First-principles data

Al3 C2 Ga1 O2 in Fmm2, ε_[010] = -0.8%, uniaxial | DFT-PBEsol | calculated lowest direct bandgap 1.241 eV
Hg5S4Se in Cm | hybrid DFT (HSE06) | calculated lowest direct bandgap 0.198 eV
Li1 Na2 P1 Se4 in I$\bar{4}$ | DFT (LDA) | calculated lowest direct bandgap 1.116 eV
Ca2 Mg1 Se3 in P$\bar{3}$m1, in the Ca$_{2}$MgS$_{3}$ lattice | DFT (r2SCAN) | calculated lowest direct bandgap 3.365 eV
La3 S12 Sc4 Y1 in Pm | DSH | calculated lowest direct bandgap 3.377 eV
Al1 B2 N3 in I$\bar{4}$m2, (110) in-plane biaxial strain of +2.25%, no out-of-plane cell relaxation | hybrid DFT (HSE06) | calculated lowest direct bandgap 5.009 eV
Mg6HgSe3Te4 in R3m | AM05 | calculated lowest direct bandgap 1.128 eV
B1 Ge1 Na1 O4 in I$\bar{4}$ | DFT-PBEsol | calculated lowest direct bandgap 4.834 eV
Al3 Ga1 N4 in P3m1, at 20 GPa | hybrid DFT (HSE06) | calculated lowest direct bandgap 5.408 eV; vs measured: Al3 Ga1 N4 (alloy, P63mc): band gap 5.2 eV (film, doped, 295 K, photoluminescence)
Hg1 S1 Se2 Zn2 in Cm | WC | calculated lowest direct bandgap 0.343 eV
Br3 Hg1 Li1 in C2/m, under biaxial strain of -1% in the (001) plane | sX-LDA | calculated lowest direct bandgap 2.733 eV
Ge2 K1 La1 O6 in Imm2 | LC-ωPBE (remark: doubtful) | calculated lowest direct bandgap 7.834 eV